- ScGaInN3 [Pm]: DFT-LDA calculated bandgap energy 0.51 eV
- CuAl2-type Ta₂Ni(101) slab, 5.8 Å thick film: r2SCAN meta-GGA calculated bandgap energy 0.00 eV [experiment: bulk Ta2Ni (C16, I4/mcm): band gap 0 eV (a metal, no gap)]
- NiCu5 [P2/m], (001) surface, 6.2 Å film: DFT (PBEsol) calculated bandgap energy 0.00 eV
- MnCoPd₂(110) slab [Pmmm], 6.7 Å thick film: r2SCAN meta-GGA calculated bandgap energy 0.00 eV
- Sn2SSe [R-3m], (11-20) surface, 4.1 Å film: HSE06 hybrid DFT calculated bandgap energy 1.81 eV
- NiCu₆, (001) thin film, t_film ≈ 8 Å, surface ∥ parent {311}_cubic, outermost Cu → Au: optB86b-vdW calculated bandgap energy 0.00 eV
- TiNiGe2, (110) film, about 10 Å thick (on the ordered crystal's own axes): DFT (PBEsol) calculated bandgap energy 0.00 eV
- BCT-zinc oxide(100) slab, 11.0 Å thick film: PBEsol+D3(BJ) calculated bandgap energy 1.23 eV [experiment: bulk ZnO (P63mc): band gap 3.25 eV (direct)]
- ordered Ge₀.₅Si₀.₅O₂ [Cmmm]: PBE+D3(BJ) calculated bandgap energy 2.85 eV
- tungsten diselenide, nanosheet: HSE06@PBE calculated bandgap energy 2.18 eV
- hexagonal nickel selenide(10-10) slab [P6₃/mmc], 6.3 Å thick film: DFT (PBEsol) calculated bandgap energy 0.00 eV
- ilmenite-type magnesium metagermanate: HSEsol calculated bandgap energy 5.35 eV [experiment: MgGeO3 (Pbca): optical gap 5.68 eV (polycrystal, 295 K, diffuse reflectance)]
- Sc₂SeTe₂, nanosheet: DFT (PBE) calculated bandgap energy 0.60 eV
- BiSbTe₃ [P2₁/m], nanosheet, 2L: HSE06@PBE calculated bandgap energy 0.87 eV
- SbAsP2 [P1], sheet, 1 layer: PBE+D3(BJ) calculated bandgap energy 0.53 eV
- Hf3Zr2S10 [C2/m]: HSE06@PBE calculated bandgap energy 1.90 eV